Computed values

PBEsol run on θ-tantalum nitride finished: volume = 10.6 Å3/atom [measured: volume = 10.78 Å³/atom (diffraction)]
PBE run on CsAlSeTe in Fmmm finished: volume = 35.7 Å3/atom
PBE run on SiO2 in C2 finished: volume = 17.5 Å3/atom [measured: SiO2 (P3221): volume = 12.54 Å³/atom (diffraction)]
GFN1-xTB (tight binding) run on NbMo2S3Se3 in P3m1 (remark: doubtful: it relaxed to a cell whose proportions differ from the given one's by over 8%) finished: volume = 18.0 Å3/atom
PET-MAD-S 1.6 (machine-learned potential) run on ordered In0.5Al0.5N in P3m1, pressurized to 20 GPa finished: volume = 11.7 Å3/atom
MACE-MPA-0 (machine-learned potential) run on ZrSiO4 in R-3m finished: volume = 9.7 Å3/atom [measured: ZrSiO4 (I41/amd): volume = 10.90 Å³/atom (diffraction)]
PBEsol run on RhNiAl2 in P4/mmm, pressurized to 4.5 GPa finished: volume = 12.3 Å3/atom
PET-OMAD-S+D3(BJ) (machine-learned potential) run on AlBN2 in P-4m2, under biaxial strain of -1% in the (100) plane finished: volume = 7.8 Å3/atom
PET-OMAD-S (machine-learned potential) run on CaCu5-type SrCu5 in P6/mmm, -3% biaxial strain in the (0001) plane finished: volume = 14.8 Å3/atom [measured: unstrained SrCu5 (P6/mmm): volume = 16.21 Å³/atom (diffraction)]
PET-MAD-S 1.6 (machine-learned potential) run on TaWMo3P5 in P3m1, under biaxial strain of -0.8% in the (10-10) plane finished: volume = 14.6 Å3/atom
PBEsol run on Mg3Y2In3 in P-6m2 finished: volume = 26.3 Å3/atom
PET-OMat-S (machine-learned potential) run on GaCl2 in Pnna, +3% biaxial strain in the (001) plane finished: volume = 33.2 Å3/atom [measured: unstrained GaCl2 (Pnna): volume = 27.92 Å³/atom (diffraction)]
r²SCAN+rVV10 run on InGa3Se3S in P3m1, +4.5% uniaxial strain along [1-100] finished: volume = 25.4 Å3/atom
PBE run on Li4ZrS3O in Cmc2_1, -1.6% uniaxial strain parallel to [100] finished: volume = 17.6 Å3/atom
PET-OMAD-S (machine-learned potential) run on PbZnSe2 in P3m1, pressurized to 4 GPa finished: volume = 26.5 Å3/atom
CHGNet 0.3.0 (machine-learned potential) run on LaCoO2Se in Pmm2 (remark: doubtful: it relaxed to a cell whose proportions differ from the given one's by over 8%) finished: volume = 17.2 Å3/atom
PET-OMat-S (machine-learned potential) run on delta-molybdenum mononitride in P6_3mc, +1% uniaxial strain parallel to [0001] finished: volume = 10.1 Å3/atom [measured: unstrained MoN (P63mc): volume = 10.01 Å³/atom (diffraction)]
PBE run on ordered Mg0.75Zn0.25S in R-3m, pressurized to 6 GPa finished: volume = 16.6 Å3/atom
PET-OMat-S (machine-learned potential) run on GeSi5 in Imm2 finished: volume = 20.9 Å3/atom
PET-OMAD-S (machine-learned potential) run on B4 magnesium sulfide finished: volume = 22.5 Å3/atom [measured: MgS (Fm-3m): volume = 17.61 Å³/atom (diffraction)]
PET-OMat-S (machine-learned potential) run on Nb3Ru2Al3 in Pmm2 finished: volume = 15.9 Å3/atom
PET-OMAD-S+D3(BJ) (machine-learned potential) run on niobium oxytrichloride in P4_2/mnm, under biaxial strain of -2.4% in the (001) plane finished: volume = 20.5 Å3/atom [measured: unstrained NbOCl3 (P42/mnm): volume = 23.40 Å³/atom (diffraction)]
PBEsol run on rock-salt tin antimonide in Fm-3m, under biaxial strain of +1.6% in the (001) plane finished: volume = 29.0 Å3/atom [measured: unstrained SnSb (Fm-3m): volume = 28.79 Å³/atom (diffraction)]
MACE-MPA-0 (machine-learned potential) run on Al4PAs3 in Amm2 finished: volume = 22.7 Å3/atom